With PBEsol0, we obtain for tetragonal lanthanum vanadate [I41/amd] a computed smallest direct gap of 5.320 eV.
With GW (G0W0 from HSE06), we obtain for scandium aluminum nitride (Sc3AlN4) [Pm-3m] a computed smallest direct gap of 1.785 eV.
With HSE06 hybrid DFT, we obtain for Cs2RbTlPd2S4 [Cm] a computed smallest direct gap of 2.370 eV.
Calculations on AsSb3Se2Te4 [R3m] with MN15 yield a computed smallest direct gap of 1.242 eV.
Calculations on zincblende gallium antimonide with B3PW91 yield a computed smallest direct gap of 0.959 eV. Experimentally, GaSb (F-43m) has a band gap of 0.67 eV (298 K).
Calculations on Ir4P4Te3S [R3] (-3% (0001) biaxial strain) with HSE06 hybrid DFT yield a computed smallest direct gap of 2.200 eV, an energy relative to the unstrained cell of 33.89 meV/atom and a mean in-plane stress, positive in tension of -10.83 GPa.
Calculations on Zn3MgS2Se2 [Pm] with DFT (PBEsol) yield a computed smallest direct gap of 1.756 eV.
With HISS+SOC, we obtain for ZrS3 [P21/m] (+3% uniaxial strain along [010]) a computed smallest direct gap of 2.595 eV. Experimentally, unstrained ZrS3 (ZrSe3 type, P21/m) has a smallest direct gap of 2.57 eV (single crystal, E perpendicular to b, optical absorption).
With PBE0, we obtain for cesium actinium selenide (CsAcSe2) [P63/mmc] ((11-20) biaxial strain, ε∥ = +1.6%, ε⊥ = 0) a computed smallest direct gap of 4.197 eV.
With HSE06 hybrid DFT, we obtain for Zn2BeSTe2 [P63mc] a computed smallest direct gap of 1.514 eV.
With r2SCAN meta-GGA, we obtain for hafnium(IV) nitride [Fd-3m] a computed smallest direct gap of 1.485 eV. Experiment gives Hf3N4 (I-43d) a band gap of 1.8 eV (at an unstated temperature, by x-ray absorption and emission).
With optB88-vdW, we obtain for lithium calcium iodide (Li2CaI4) [Cmmm] a computed smallest direct gap of 3.732 eV.
With HISS, we obtain for rhombohedral perovskite LAO a computed smallest direct gap of 6.155 eV. Experiment gives it a band gap of 5.6 eV (perovskite).
With PBE0, we obtain for Ag2Cu2TiSe4 [I-42m] (on the lattice of Ag2Cu2TiS4) a computed smallest direct gap of 3.144 eV.
With HSE06 hybrid DFT, we obtain for barium strontium tantalum oxide (Ba3SrTa2O9) [P-3m1] (-1.2% (10-10) biaxial strain) a computed smallest direct gap of 5.099 eV, an energy relative to the unstrained cell of 2.553 meV/atom and a mean in-plane stress, positive in tension of -2.213 GPa.
With r2SCAN meta-GGA, we obtain for In5P4As [Imm2] a computed smallest direct gap of 0.790 eV.
Calculations on barium lanthanum tantalum oxide (Ba2LaTaO6) [C2/m] (2.5 GPa) with HSE06 hybrid DFT yield a computed smallest direct gap of 5.290 eV.
Calculations on aluminum monoselenide [R-3m] with HSE12s yield a computed smallest direct gap of 2.878 eV.
Calculations on CaGeTe2 [R-3m] with r2SCAN meta-GGA yield a computed smallest direct gap of 1.788 eV.
With SCAN, we obtain for lithium magnesium silver telluride (LiMgAgTe2) [I-4m2] a computed smallest direct gap of 1.448 eV.
Calculations on potassium copper hydride (KCuH2) [C2/m] (+3% [001] uniaxial strain, lateral dimensions fixed) with r2SCAN meta-GGA yield a computed smallest direct gap of 1.756 eV.
With MS-B86bl, we obtain for AlB2N3 [Cm] (12 GPa) a computed smallest direct gap of 3.570 eV.
With DD-r2SCANH, we obtain for KHBr2 [R-3m] (keeping the KHCl2 lattice) a computed smallest direct gap of 7.782 eV.
Calculations on LaScO3 [P-6m2] (on the lattice of LaYO3) with HSE06 hybrid DFT yield a computed smallest direct gap of 3.216 eV. As measured, unstrained LaScO3 (Pnma) has a band gap of 6.0 eV (onset of optical conductivity).